DFT results

When Co2CuAl (space group P3m1) is calculated with LAK, the net moment is 0.90 μB per atom.

We ran HSE06@PBE on Cd5MgS3Se3 (space group P3m1) (-1.5% biaxial strain in the (0001) plane) and found that its calculated band gap is 1.60 eV.

We ran GGA-PBE on NbO10PTa2 (space group Amm2) and found that its volume is 15.6 Å³ per atom.

When HfSnSi2O8 (space group I-4m2) is calculated with r²SCAN, the volume is 10.7 Å³ per atom.

When unstrained AgNO2 (Imm2) is measured, the volume is 14.10 Å³/atom (diffraction). We ran PET-MAD-S 1.6+D3(BJ) (machine-learned potential) on AgNO2 (space group Imm2) (+2.4% uniaxial strain along [100]) and found that its volume is 13.2 Å³ per atom.

We ran GGA-PBE on PbSnSe2 (space group R-3m) (+1.2% uniaxial strain along [11-20]) and found that its calculated band gap is 0.00 eV.

When Cd3MgS2Se2 (space group Amm2) is calculated with PBE+D3(BJ), the volume is 26.1 Å³ per atom.

When Ba3HfO9Zr2 (space group Cmmm) (+0.5% biaxial strain in the (001) plane) is calculated with PET-OMAD-S (machine-learned potential), the energy relative to the unstrained cell is 0.772 meV/atom and the mean in-plane stress, positive in tension is 1.694 GPa.